Computed values

YScN2 in C2/m by HISS => volume 12.9 Å³ per atom
CaTiPt2Ge in I-4m2 by r²SCAN => volume 19.0 Å³ per atom
8H-SiC by LDA => volume 10.1 Å³ per atom [experimental value: volume = 10.34 Å³/atom (8-layer polytype, diffraction)]
LaHf2Ga2 in I4/mmm by r²SCAN => volume 23.3 Å³ per atom
Al3N2Sb in P3m1 by PBEsol+D3(BJ) => volume 14.5 Å³ per atom
Sc4N3 in I4/mmm by SevenNet-0 (machine-learned potential) => volume 13.3 Å³ per atom
HfNbCAl in P6_3mc by r²SCAN => volume 15.4 Å³ per atom
Ca2Ag in I4/mcm by PET-OMat-S (machine-learned potential) => volume 31.4 Å³ per atom
PdIn2 in Fm-3m by r²SCAN-L => volume 22.3 Å³ per atom
Rb2MgZnSTe2 in Cm by r²SCAN => volume 32.8 Å³ per atom
CGe2Pb3Si2 in Cm by r²SCAN => volume 24.7 Å³ per atom
LuAlCO in R-3m by SevenNet-l3i5+D3(BJ) (machine-learned potential) => volume 12.5 Å³ per atom
BaSi2 in P6/mmm, -0.5% axial strain in the [11-20] direction by LDA => volume 23.8 Å³ per atom [experimental value: unstrained BaSi2 (P6/mmm): volume = 26.87 Å³/atom (diffraction)]
CaAg2GeS4 in I222 by GGA-PBEsol => volume 21.0 Å³ per atom
ferroelectric LiTaO3 in R3c, at 5 GPa by PET-OMat-S (machine-learned potential) => volume 10.4 Å³ per atom [experimental value: LiTaO3 (R3c) at ambient pressure: volume = 10.57 Å³/atom (293 K, diffraction)]
MgIn2Se4 in Fd-3m by r²SCAN => volume 26.0 Å³ per atom